Simulation summary

We ran Meep, on r2SCAN with the gap of HSE06 on BaLaGaO₄ (P2₁2₁2₁) and found that its wire-grid polarisation extinction ratio for 193 nm light is 8.6 dB and its 193 nm transmittance as a wire-grid polarizer is 41 %. As measured, ZrO2 (P21/c) has a size of the birefringence of 0.07 (baddeleyite, greatest minus least index) and a refractive index of 2.18 (baddeleyite, at 589 nm, mean over polarisations). When m-zirconium oxide is calculated with r2SCAN, of the electrons alone, at long wavelengths, the n_max − n_min is 0.094 and the refractive index (RI) is 2.203. Measurements on Pr (P63/mmc) find a work function of 2.7 eV (value at 0 K). When the dhcp praseodymium (202̄1) surface (P6₃/mmc) is calculated with r²SCAN, the work function is 3.0 eV. We ran r²SCAN on lithium strontium orthosilicate (Li₂SrSiO₄) (P3₁21) and found that its bulk elastic modulus is 96 GPa. When ScCrOTe₂ (P1̄) is calculated with r²SCAN (remark: the magnetic order is undecided), the net magnetic moment μ is 0.6 μB/atom. When the DySiO (011̄2) surface (R3̄m) is calculated with r2SCAN+rVV10, the surface energy σ is 1.3 J/m^2. When tellurium hexafluoride (TeF₆) (Pnma) is calculated with r2SCAN+rVV10, the modulus of rigidity is 9 GPa and the E-modulus is 23 GPa. When La2Sc2O5 (Imma) is calculated with r²SCAN, the net magnetic moment μ is 0.0 μB/atom. When YTa₂Ru₃ (P3̄m1) is calculated with r²SCAN, the ρ_calc is 12.42 g cm⁻³, the formation energy with respect to competing phases is 102 meV per atom, the crystal binding energy relative to isolated atoms is 6.84 eV/atom and the total density of states (TDOS) at EF is 0.54 per eV per atom. We ran r²SCAN on LaAgF₄ (P6̄) and found that its volume is 15 A^3/atom. We ran HSE06, on the structure from r2SCANh on baddeleyite-type NbON (P21/c) and found that its ion-clamped dielectric constant from the HSE06 hybrid functional is 8.34. When Hf2AlGe3 (Amm2) is calculated with r²SCAN, the formation energy is -0.5 eV/atom. When Ca₃GdTe₄ (R3̄m) is calculated with r²SCAN, the ρ_calc is 5.16 g cm⁻³, the formation energy with respect to competing phases is 26 meV per atom, the crystal binding energy relative to isolated atoms is 4.24 eV/atom and the total density of states (TDOS) at EF is 0.26 per eV per atom. We ran GGA-PBEsol on the Li₆Sr₅ (131) surface (Cmmm) and found that its work function is 2.9 eV. We ran r²SCAN on CoRhS4 (P21/c) and found that its volume is 15 A^3/atom. When a (011̄2)-oriented surface of divanadium nitride (V₂N) (P3̄m1) is calculated with r²SCAN, the work function is 3.6 eV. When Pr₂CF₂ (P3̄m1) is calculated with r2SCAN+rVV10, the modulus of rigidity is 60 GPa and the E-modulus is 154 GPa. When chalcopyrite ZGP (I4̄2d) is calculated with HSE06 with spin-orbit coupling where it matters, over all directions, the electron effective mass m* is 0.39 m₀. When Mn₄N₃ (I4/mmm) is calculated with r²SCAN, the formation energy is -0.6 eV/atom. When Hf2TiO6 (C2/c) (temperature: 300) is calculated with r²SCAN, the largest eigenvalue of κ_lat (r2SCAN, phonon BTE, T = 300 K) is 5.80 W/m·K, the direction-averaged phonon thermal conductivity of the isotopically pure crystal at 300 K from the Boltzmann transport equation with r2SCAN is 4.98 W/m·K, the proportion of heat-carrying phonon scattering due to four-phonon interactions in an r2SCAN BTE calculation at 300 K is 3.7 %, the thermal-conductivity-weighted median phonon mean free path at 300 K from r2SCAN BTE calculations is 17.6 nm, the phononic thermal conductivity κph parallel to the crystallographic a axis at 300 K from the BTE at the r2SCAN level is 4.45 W/m·K and the b-axis lattice thermal conductivity at 300 K from the Boltzmann transport equation with r2SCAN is 4.78 W/m·K. We ran linear response in r2SCAN on BaZn (Pnma) and found that its electron-phonon coupling parameter λel-ph is 0.75. We ran r2SCAN+rVV10 on Ga₂BiP (I4̄2d) and found that its largest eigenvalue of κ_lat (r2SCAN, phonon BTE, T = 300 K) is 13.10 W/m·K. In experiments on CuCrO2 (R-3m), the highest zone-centre phonon is 702.7 cm⁻¹ (3-layer polytype, powder, Raman). When cuprous chromite (CuCrO₂) (R3̄m) is calculated with HSE, the ω_max(Γ) in HSE06 without LO-TO splitting is 714 1/cm, the HSE06 integrated intensity of the strongest infrared band is 1616 km/mol per formula unit, the volume-normalised total infrared band strength at the HSE06 level is 48.69 km/mol per Å³, the relative contribution of the most intense peak to the total infrared intensity at the HSE06 level is 76 % and the position of the strongest IR peak (HSE06) is 499 1/cm. When the NaCa₂OsO₆ (102̄) surface (P2₁/c) is calculated with r²SCAN, the surface energy σ is 0.8 J/m^2. When Cu₂GaBS₄ (I4̄) is calculated with HSE, the high-frequency dielectric constant ε∞ is 6.51, the frequency of the softest optical mode at the Brillouin-zone center is 84 1/cm and the highest Γ-point phonon frequency including LO–TO splitting is 660 1/cm. When the ordered Rb₀.₈Na₀.₂NbO₃ (105̄) surface (Pm) is calculated with r²SCAN (remark: may be polar), the surface energy σ is 0.7 J/m^2. When Y₂Ni₁₂As₇ (P6̄) is calculated with r²SCAN, the volume is 14 A^3/atom. When CaZr₅O₁₁ (Cmcm) is calculated with r²SCAN, the formation energy is -3.6 eV/atom. When Sc₃CBi (Pm3̄m) is calculated with r²SCAN, the formation energy is -0.8 eV/atom. We ran GGA-PBEsol on CrB-type HfAl (Cmcm) and found that its net magnetic moment μ is 0.0 μB/atom. We ran HSE on InSbTe2 (R-3m) and found that its calculated electronic band gap is 0.0 eV. When barium digermanate (BaGe₂O₅) (Cmce) is calculated with GGA-PBEsol, the net magnetic moment μ is 0.0 μB/atom.